First-principles data

r²SCAN+rVV10 run on Cu₂CrSe₄ in I-42m, #121 finished: mean atomic volume = 21.8 Å3/atom
HSE06 run on Mn3Co3Ni2 in Immm (remark: doubtful: the cell isn't fully relaxed) finished: mean atomic volume = 12.8 Å3/atom
PET-OMat-S+D3(BJ) (machine-learned potential) run on krypton (Kr) in Fm-3m, #225, under 2 GPa finished: mean atomic volume = 39.0 Å3/atom
PET-OMat-S (machine-learned potential) run on antimony trioxide (Sb₂O₃) in P6₃mc, #186 finished: mean atomic volume = 14.2 Å3/atom [lab value: Sb2O3 (Fd-3m): volume = 17.10 Å³/atom (diffraction)]
HSE06+D3 run on C₁₁H₇N in P2₁, #4, under 3 GPa finished: mean atomic volume = 8.6 Å3/atom [lab value: C11H7N (P21) at ambient pressure: volume = 10.20 Å³/atom (100 K, diffraction)]
SOGGA11 run on Ag8Al in I4/mmm finished: mean atomic volume = 18.2 Å3/atom
PBEsol run on Co3Au3Ag2 in Pm finished: mean atomic volume = 14.8 Å3/atom
r2SCAN run on LaYAg₃Zn in Cm, #8, +2% (100) biaxial strain finished: mean atomic volume = 22.9 Å3/atom